## rock-salt BaSe in Fm-3m
GW (G0W0 from PBEsol) results
calculated bandgap: 3.06 eV
expt.: band gap = 3.7 eV

## CsCl-type PdCa in Pm-3m
PET-OMAD-S (machine-learned potential) results
enthalpy of formation: -0.62 eV per atom

## Zn<sub>2</sub>SSe in P-4m2, +4.5% (001) biaxial strain, out-of-plane dimension fixed
GGA-PBEsol results
strain energy E<sub>s</sub>: 34.19 meV atom⁻¹
half-trace of the in-plane stress tensor (compression negative): 5.787 GPa

## VZn<sub>3</sub> in Pm-3m, at a pressure of 2 GPa
PET-OMAD-S (machine-learned potential) results
Hill shear modulus: 70.42 GPa
E<sub>Hill</sub>: 180.2 GPa
elastic stiffness constant C<sub>11</sub>: 202.7 GPa
elastic stiffness constant C<sub>12</sub>: 103.2 GPa
elastic stiffness constant C<sub>44</sub>: 88.86 GPa
Hill-averaged Poisson ratio: 0.280

## beta-Sn in I4<sub>1</sub>/amd, at a pressure of 4 GPa
GGA-PBEsol results
bulk resistivity at room temperature: 7.3 μΩ-cm
expt.: Sn (body-centred tetragonal, I41/amd) at ambient pressure: resistivity = 11.5 μΩ cm (298 K)

## GaAl2N3 in I4/mmm, -0.75% biaxial strain in the (100) plane
GGA-PBE results
CBM effective mass: 0.45 m_e

## InGa<sub>2</sub>N<sub>3</sub> in P3m1
WC results
calculated bandgap: 0.51 eV

## CdTe, under uniaxial strain of +3% in the [001] direction, other dimensions fixed
r²SCAN results
hole effective mass (harmonic mean over directions): 0.198 m_e
strain energy E<sub>s</sub>: 4.979 meV atom⁻¹
uniaxial normal stress (compression negative): 1.499 GPa
expt.: unstrained CdTe (zincblende, F-43m): hole mass = 0.75 m_e (300 K)

## BeTe in F-43m, at 4 GPa
GW (G0W0 from LDA) results
calculated direct gap E<sub>g</sub>,dir: 4.603 eV
expt.: BeTe (zinc blende, F-43m) at ambient pressure: smallest direct gap = 4.1 eV (300 K, optical reflection)

## spinel Zn<sub>2</sub>SiO<sub>4</sub>
GGA-PBEsol results
CBM effective mass: 0.30 m_e

## GaAl<sub>3</sub>N<sub>2</sub>As<sub>2</sub> in P-4m2
GGA-PBEsol results
V/N: 16.0 Å³/atom

## rock-salt CaS in Fm-3m
LDA results
compression modulus: 68 GPa
expt.: bulk modulus = 56.7 GPa (oldhamite, isothermal, high-pressure XRD)

## AuCu3-type LaSn<sub>3</sub>
r²SCAN results
density of states within about 0.4 eV of the Fermi energy: 0.543 states/eV per atom

## LaBi in Fm-3m
GGA-PBEsol results
V/N: 35.2 Å³/atom

## InGaN<sub>2</sub> in P-4m2, uniaxial [001] strain of -1.2%
GGA-PBE results
calculated bandgap: 0.40 eV
expt.: In0.5Ga0.5N (alloy, wurtzite, P63mc): band gap = 1.75 eV (film, 295 K, optical absorption)

## rock-salt TaC
LDA results
density of states within about 0.2 eV of the Fermi energy: 0.310 states/eV per atom
mean magnitude of the group velocity on the Fermi surface: 9.637 10⁵ m/s
Hill shear modulus: 235.7 GPa
E<sub>Hill</sub>: 580.3 GPa
elastic stiffness constant C<sub>11</sub>: 805.6 GPa
elastic stiffness constant C<sub>12</sub>: 136.3 GPa
expt.: shear modulus = 220 GPa (B1, 300 K), Young's modulus = 487 GPa (nanoindentation), C11 = 550 GPa (B1, single crystal, neutron data), C12 = 150 GPa (B1, single crystal, neutron data)

## InAl<sub>2</sub>N<sub>3</sub> in P3m1
GGA-PBEsol results
lattice constant a: 3.227 angstrom
c lattice constant: 8.011 angstrom
crystallographic density D<sub>x</sub>: 4.844 g/cm³
⟨d<sub>NN</sub>⟩: 1.922 angstrom
shortest N–neighbor distance in the first coordination shell: 1.861 angstrom
maximum first-shell bond length around nitrogen: 2.167 angstrom

## ScAlN<sub>2</sub> in P-4m2
MS2 results
CBM effective mass: 0.62 m_e

## Nb<sub>2</sub>Si in P-3m1
r²SCAN results
Debye temperature Θ<sub>D</sub> from the average sound velocity: 335.9 K

## Na<sub>4</sub>HI<sub>3</sub> in Pm-3m
MS2 results
V/N: 30.8 Å³/atom

## Na<sub>2</sub>ClF in P4/mmm
GGA-PBE results
remark: doubtful: the cell and its end members may not have kept one structure
NaCl–NaF mixing energy (Fm-3m endmembers as reference): 121.1 meV atom⁻¹

## Ag in Fm-3m, -2% biaxial strain in the (001) plane
WC results
remark: doubtful
strain energy E<sub>s</sub>: 2.941 meV atom⁻¹

## AlAs, uniaxial [111] strain of +2.25%
GGA-PBE results
V/N: 23.8 Å³/atom
expt.: unstrained AlAs (F-43m): volume = 22.67 Å³/atom (diffraction)

## Pd in Fm-3m, +2.25% biaxial strain in the (001) plane
r²SCAN results
density of states within about 0.2 eV of the Fermi energy: 1.985 states/eV per atom
mean magnitude of the group velocity on the Fermi surface: 3.008 10⁵ m/s
free-carrier plasma energy averaged over all directions: 7.333 eV
free-carrier plasma energy in the ab plane: 7.337 eV
Drude plasma frequency for light polarized along c: 7.326 eV
⟨ρλ⟩ (orientational average): 4.418 10⁻¹⁶ Ω m²
expt.: unstrained Pd (Fm-3m): plasma energy = 6.5 eV (crystalline, Drude range up to 0.16 eV, damping 0.16 eV, optical), plasma energy = 6.5 eV (crystalline, Drude fit), plasma energy = 5.46 eV (Drude fit by eye to infrared optical constants)

## rock-salt SnAs in Fm-3m, at 4.5 GPa
optB88-vdW results
remark: without LO-TO splitting
highest phonon wavenumber at q = 0 (without LO–TO splitting): 84 cm⁻¹

## CoRuAl2 in P4/mmm, 1 + 1 superlattice
r²SCAN results
Debye temperature Θ<sub>D</sub> from the average sound velocity: 599.2 K

## AlBP<sub>2</sub> in P3m1, uniaxial [1-100] strain of +1.5%
GGA-PBEsol results
lattice constant a: 3.523 angstrom
c lattice constant: 5.977 angstrom
crystallographic density D<sub>x</sub>: 2.602 g/cm³
⟨d<sub>NN</sub>⟩: 2.082 angstrom
shortest B–neighbor distance in the first coordination shell: 1.978 angstrom
maximum first-shell bond length around boron: 2.133 angstrom

## ScInN<sub>2</sub> in P3m1
GGA-PBE results
CBM effective mass: 0.20 m_e

## LiZnAs in F-43m, constrained to the LiZnP lattice
GW (G0W0 from PBE) results
calculated bandgap: 1.32 eV
expt.: unstrained LiZnAs (F-43m): band gap = 1.51 eV (300 K, optical absorption edge)

## Ti2Mg in P63/mmc
GGA-PBEsol results
V/N: 17.8 Å³/atom

## KAs<sub>4</sub>O<sub>6</sub>I in P6/mmm
MS2 results
CBM effective mass: 0.37 m_e

## IrO<sub>2</sub> in P4<sub>2</sub>/mnm
GGA-PBEsol results
V/N: 10.5 Å³/atom
expt.: volume = 10.68 Å³/atom (diffraction)